First-principles data

According to r2SCAN, LiCu₂Mn₆Te₉ in No. 44 has a shear elastic modulus of 8 GPa and a Young's modulus E of 24 GPa.
According to a model fitted to full electron-phonon transport (PBEsol, on bands fitted to HSE06's), SiP in No. 164 (carriers: holes) has a p-type PF_max (averaged over directions, model fitted to full electron-phonon matrix elements) of 12 μW/(cm K²).
According to HSE06, Cs₄FeRuO₆ in No. 5 (temperature: 300) has a fractional four-phonon scattering rate Γ_4/Γ_tot of heat-carrying phonons at room temperature from the HSE06 Boltzmann transport equation (BTE) of 22.8 % and a thermal-conductivity-weighted median phonon mean free path at room temperature from HSE06 BTE calculations of 1.3 nm.
At the r2SCAN level, BaRe₄B₄ in No. 86 shows a bulk modulus of 231 GPa.
According to r²SCAN+rVV10, the (011) surface of MgNb2O4 in Pnnm has a γ_surf of 2.09 J/m^2.
At the r2SCAN level, ordered Ga₀.₅Al₀.₅N in No. 156 (temperature: 300, grain: 20) shows a highest principal lattice thermal conductivity (LTC) at room temperature from an r2SCAN phonon BTE calculation of 215.14 W m-1 K-1, a lattice contribution to the thermal conductivity at room temperature (directional average, single isotope per element, r2SCAN + BTE) of 202.04 W m-1 K-1, a four-phonon scattering fraction for heat-carrying modes at room temperature from the Boltzmann transport equation with r2SCAN of 2.7 %, a phonon mean-free-path at a normalised accumulated thermal conductivity of 0.5 at room temperature (Peierls–Boltzmann equation, r²SCAN) of 537.1 nm, a lattice contribution to the thermal conductivity along a at room temperature (Boltzmann transport, r2SCAN functional) of 215.14 W m-1 K-1 and a lattice thermal conductivity along the b axis at room temperature (BTE, r2SCAN) of 215.14 W m-1 K-1.
At the r²SCAN+rVV10 level, NaAuGa₂Te₄ in No. 1 shows a calculated minimum direct band gap of 1.19 eV.
According to HSE06 with spin-orbit coupling where it matters, Ag₂ZnSiO₄ in No. 82 has an electron band mass of 0.37 m₀.
According to perturbation theory (r²SCAN), CsGaP₂ in No. 14 has an electronic relative permittivity ε_el provided to AMSET of 6.6.
At the r2SCAN level, NbGe₂ in No. 62 shows a bulk modulus of 144 GPa.
At the r2SCAN level, Be₇SiN₆ in No. 21 shows a bulk modulus of 232 GPa.
According to AMSET without the carriers' screening of phonons (r²SCAN's bands fitted to HSE06's, with spin-orbit coupling), As₂Te₂Se in No. 166 (temperature: 900, bands: hse06, carriers: electrons, doping: 19) has a 1/τ_POP (electrons, pure crystal, 900 K) of 85.8 per ps and a thermoelectric power from AMSET for 10¹⁹ electrons/cm³ at 900 K of -338 μV K⁻¹.
At the HSE06 level, alpha-SnO in No. 129 shows a calculated electronic band gap of 0.61 eV. When it is measured, the band gap is 0.7 eV.
According to r2SCAN, LaLu₂ScTe₆ in No. 36 has a net magnetization of 0.00 μB per atom.
According to HSE06, Ag₂InGaTe₄ in No. 82 has a calculated minimum direct band gap of 1.13 eV. Experiment gives AgGa0.5In0.5Te2 (alloy, I-42d) a band gap of 1.16 eV (film, 295 K, optical absorption edge).
At the r2SCAN level, Zr₄Si₇ in No. 115 shows a bulk modulus of 133 GPa.
At the r2SCAN level, a (101̄1)-oriented V₅MoN₆ surface in No. 189 shows a γ_surf of 3.27 J/m^2.
According to Boltzmann equation in PET-MAD, on a structure that the potential relaxed and DFT didn't, Lu2ZrS5 in C2/m (temperature: 300) has an orientationally averaged κ_ph at room temperature from the BTE with MLIP force constants of 5.35 W m-1 K-1, a highest principal lattice thermal conductivity at room temperature from the Peierls–Boltzmann equation with a machine-learned force field of 7.96 W m-1 K-1, a smallest eigenvalue of κ_lat (ML potential, phonon BTE, T = 300 K) of 2.50 W m-1 K-1, a lattice thermal conductivity anisotropy ratio κ_max/κ_min at room temperature (BTE, machine-learned potential) of 3.19, a direction-averaged LTC in the isotopically pure limit at room temperature (MLP-based phonon BTE) of 5.38 W m-1 K-1 and a MLIP-predicted mean relative line width of the phonon modes at room temperature from the Peierls-Boltzmann equation of 2.50 %.
According to r2SCAN, ReRuOsB6 in Pmn21 has a shear elastic modulus of 220 GPa and a Young's modulus E of 535 GPa.
According to r²SCAN's bands fitted to HSE06's (with spin-orbit coupling), GeSiSe₃ in No. 12 has an energy gap E_g of the band structure used, at the HSE06+SOC level of 1.55 eV.
According to HSE06+D3, CaGa2Te4 in R-3m has a volume per atom of 31.0 A^3/atom.
According to r2SCAN, Ta₂Ni₄Pt in No. 12 has a calculated electronic band gap of 0.00 eV.
According to a fit to the RPA's screening (on r²SCAN's bands), ZrSn₂O₆ in No. 29 has an inverse screening length of 1.43 Å⁻¹.
According to Boltzmann equation in r²SCAN, PdIBr in No. 92 (temperature: 300) has a lattice thermal conductivity (κ_xx + κ_yy + κ_zz)/3 at room temperature in r2SCAN of 0.58 W m-1 K-1, a minimum over directions of the lattice thermal conductivity κ_l at room temperature from r2SCAN Boltzmann transport of 0.56 W m-1 K-1, a ratio of maximum to minimum directional lattice thermal conductivity at room temperature from the Boltzmann transport equation with the r2SCAN functional of 1.08, a mean fractional phonon linewidth at room temperature from r²SCAN Boltzmann transport calculations of 1.85 % and a proportion of κ_L due to wave-like phonon tunnelling at room temperature (Boltzmann equation, r2SCAN) of 12.27 %.